How well do first-principles methods describe BaNpO2(PO4)·H2O (P21/c)?

Volume
- expt.: 13.16 Å³/atom (diffraction)
- calculated, r²SCAN+U: 13.06 Å³/atom
- calculated, r2SCAN: 13.04 Å³/atom